According to DFT (LDA), GeSi5 (P2/m) has a directional harmonic mean hole mass ⟨1/m$_{h}$*⟩⁻¹ of 0.199 mₑ.

According to MACE-MPA-0 (machine-learned potential), W$_{2}$Si$_{3}$C$_{5}$ (P3m1, #156) has an atomic volume of 11.4 Å³ per atom.

At the DFT-PBEsol level, TiNbGe$_{2}$Si$_{2}$ (F222, #22) ([010] axis strained uniaxially by -2%) shows a lattice constant a of 4.896 Å, a lattice parameter b of 8.261 Å, a unit-cell parameter c of 8.689 Å, a ρ of 6.468 g/cm³, an average nearest-neighbour interatomic distance of 2.575 Å and a shortest Ge nearest-neighbour distance of 2.562 Å.

At the SevenNet-0 (machine-learned potential) level, Co8Ge5Si3 (R3) shows a bulk modulus K of 166 GPa.

At the rev-vdW-DF2 level, Ge$_{2}$VSbTe$_{5}$ (P3m1, #156) (under biaxial strain of -2.25% in the (0001) plane) shows an atomic volume of 27.1 Å³ per atom.

At the MACE-MPA-0 (machine-learned potential) level, NiSi$_{3}$P$_{4}$ (I-42m, #121) (at 4 GPa) shows a lowest zone-centre optic mode frequency (negative when imaginary) of 101.8 cm^-1.

According to DFT-PBEsol, a 2D sheet of ReWS$_{2}$Se$_{2}$ has a DOS near E$_{F}$ (about ±0.2 eV) of 0.437 states/eV per atom.

According to BLYP, L10 PdFe has a net magnetization of 1.62 μB per atom. In experiments on PdFe (alloy, Fm-3m), the saturation moment per atom is 1.685 μB (magnetic induction).